HSE06 hybrid DFT predicts that TbPtC2 [Amm2] (+1% uniaxial strain along [100]) has a calculated Eg of 0.0 eV. r2SCAN meta-GGA gives CoNiIn6 [P4/mmm] (remark: doubtful) an atomic volume of 21 Å³/atom. HSE06@PBE gives CaBrCl [Cmmm] a calculated smallest direct gap of 6.341 eV. HSE06 hybrid DFT gives Hf5Sb4 [I4/m] (in the unit cell of Hf5Bi4) a calculated Eg of 0.0 eV. HSE06 hybrid DFT predicts that SrZrSe3 [Pnma] (+1% uniaxial strain along [001], other dimensions held) has a calculated smallest direct gap of 0.925 eV. PET-OMat-S (machine-learned potential) gives Be3Zn3S4Te2 [P3m1] (remark: without LO-TO splitting) a highest optical phonon frequency at Γ of 597 cm^-1. BLYP gives Rh7Zn [Fm-3m] a D(E) averaged from about 0.2 eV below to about 0.2 eV above EF of 1.163 states/eV per atom. Measurements on Zr3Sn (A15, Pm-3n) find a band gap of 0 eV (a metal, no gap). HSE06 hybrid DFT predicts that Zr3Sn [P6_3/mmc] has a calculated Eg of 0.0 eV. Experiment gives MnPd3 (I4/mmm) an ordered moment of 4.1 μB (long-period Cu3Au-type superlattice, powder, for Mn, neutron diffraction). vdW-DF-C09 predicts that ZrAl3-type MnPd3 (remark: not the ground state) has a D(E) averaged from about 0.2 eV below to about 0.2 eV above EF of 0.940 states/eV per atom, a spin polarisation of the electronic states near the Fermi level of 7.32 % and a largest single-site spin moment (m_max) of 3.821 μB. PBEsol+D3 gives Li2BeSiTe4 [P1] (+4.5% (001) biaxial strain, out-of-plane dimension fixed) (remark: doubtful) a harmonic average of the effective mass of holes over crystal directions of 0.681 m0. DFT-LDA gives Mn4SnC2As [P-6m2] (remark: not the ground state) a c13 of 125.8 GPa, a c33 of 273.7 GPa, a c44 of 79.80 GPa, a largest single-site spin moment (m_max) of 1.653 μB, a MAE (positive for easy axis) of -0.050 meV/atom and a Ku of -0.720 MJ/m³. DFT (PBEsol) predicts that BaNi4O7 [P6_3/m] has an atomic volume of 12 Å³/atom. r2SCAN meta-GGA predicts that V8CrMo3 [C2/m] (ε_biax = +1.5% in the (100) plane) has a cell parameter a of 8.601 angstrom, a b-axis lattice constant of 6.129 angstrom, a c lattice constant of 6.677 angstrom, a crystal density of 7.478 g/cc, an average nearest-neighbor distance ⟨dNN⟩ of 2.573 angstrom and a shortest bond length from V to its first coordination sphere of 2.543 angstrom. DFT-LDA predicts that CO2 [I-42d] has a calculated smallest direct gap of 7.904 eV. When VS (P63/mmc) is measured, the volume is 14.21 Å³/atom (diffraction). DFT (PBEsol) gives NiAs-type VS an atomic volume of 13 Å³/atom. MACE-MPA-0 (machine-learned potential) predicts that Au4Zn [I4/mmm] has an atomic volume of 17 Å³/atom. HSE06 hybrid DFT predicts that Sc6Ru3Rh2 [Immm] has an atomic volume of 18 Å³/atom. r2SCAN meta-GGA predicts that MgHg2Te3 [Cmc2_1] has a formation enthalpy of -0.5 eV atom⁻¹. HSE06 hybrid DFT predicts that NiWS4 [P2/c] has a calculated Eg of 0.0 eV. PET-OMat-S (machine-learned potential) predicts that Mg2Ir2Ga3 [C2/m] has an atomic volume of 17 Å³/atom. TM predicts that Sc4TaCd5 [P4/mmm] (remark: doubtful: the cell isn't fully relaxed) has an atomic volume of 21 Å³/atom. SevenNet-l3i5 (machine-learned potential) gives TiNiAl3 [P3m1] an atomic volume of 16 Å³/atom. r²SCAN+D3(BJ) predicts that C22H18B2 [P21/c] (at 8 GPa) has an electron effective mass of 1.24 m0. PET-OMAD-S (machine-learned potential) predicts that ZrPd6Ga [Amm2] has an atomic volume of 15 Å³/atom. DFT-LDA predicts that Ba3SrMg4 [P4/mmm] has a D(E) averaged from about 0.2 eV below to about 0.2 eV above EF of 0.755 states/eV per atom. HSE06 hybrid DFT gives Ta2Sn3S6Se4 [P3m1] (at 1 GPa) a D(E) averaged from about 0.4 eV below to about 0.4 eV above EF of 0.207 states/eV per atom. HSE06 hybrid DFT gives TiAu4 [I4/m] (+1.5% axial strain in the [110] direction) a calculated Eg of 0.0 eV. MS0 gives MgPt2Al [P4/mmm] a formation enthalpy of -1.1 eV atom⁻¹. DFT-LDA gives Cu3NbSe3Te [R3m] an electron effective mass of 1.00 m0. r2SCAN meta-GGA predicts that Pt4Cu3 [I4/mmm] has a formation enthalpy of -0.1 eV atom⁻¹. SevenNet-0 (machine-learned potential) gives Hf2CrPt [P4/mmm] (remark: doubtful: it relaxed to a cell whose proportions differ from the given one's by over 8%; without LO-TO splitting) a highest optical phonon frequency at Γ of 199 cm^-1. HSE06 hybrid DFT predicts that BaSrSnS4 [I4mm] has a calculated smallest direct gap of 1.679 eV.